| Formula | Symmetry | Case | lab value | Functional | Remark | Bulk modulus [GPa] |
|---|---|---|---|---|---|---|
| CsTi3Bi5 | P6/mmm | - | - | PBEsol, Reuss's bound at 300 K, on the crystal relaxed again in that | - | 14 |
| orthorhombic CsPbBr3 | Pnma | - | bulk modulus = 17.5 GPa (orthorhombic perovskite, 300 K, high-pressure synchrotron powder XRD) | LAK | it relaxed far from the starting structure | 19 |
| eitelite Na2MgC2O6 | - | on the r2SCAN structure | bulk modulus = 68.6 GPa (single crystal, synchrotron single-crystal XRD in a diamond-anvil cell) | AFQMC, under hydrostatic pressure | in a supercell of 11 atoms, carried to the infinite crystal by the RPA | 70 |
| cubic BN | - | - | bulk modulus = 369 GPa (cubic) | DFT-PBEsol | - | 386 |
| CrPdO2 delafossite | - | - | - | DFT-HSE06 | - | 193 |
| orthorhombic FeGdO3 | - | - | bulk modulus = 182.9 GPa (orthorhombic perovskite, single crystal, high-pressure single-crystal X-ray diffraction) | BLYP | - | 153 |
| alpha-Sn | Fd-3m | - | bulk modulus = 43 GPa (diamond cubic (alpha)) | r²SCAN+D3 | - | 44 |
| In | I4/mmm | - | bulk modulus = 41.1 GPa (tetragonal, 298 K) | RPBE | - | 31 |
| LiF | Fm-3m | - | bulk modulus = 67 GPa (298 K) | HSE06+D3 | - | 84 |
| rock-salt SnTe | Fm-3m | - | bulk modulus = 45.7 GPa (cubic, single crystal, 80 K, from single-crystal elastic constants) | r²SCAN+rVV10, Reuss's bound at 300 K | - | 43 |
| AlN | - | - | bulk modulus = 208 GPa (wurtzite) | optB86b-vdW | - | 198 |
| RhAs3 | Im-3 | - | bulk modulus = 130 GPa (skutterudite) | r²SCAN+D3 | - | 134 |
| chalcopyrite ZnSnAs2 | I-42d | - | - | rVV10 | - | 52 |
| chalcopyrite GaAgS2 | - | - | bulk modulus = 67 GPa (chalcopyrite) | DFT-r2SCAN | - | 68 |
| monazite-(Nd) (NdPO4) | - | - | bulk modulus = 127 GPa (polycrystal) | revPBE+D3 | - | 117 |
| PbFCl-type SrClF | - | - | bulk modulus = 61 GPa | r²SCAN+rVV10 | - | 58 |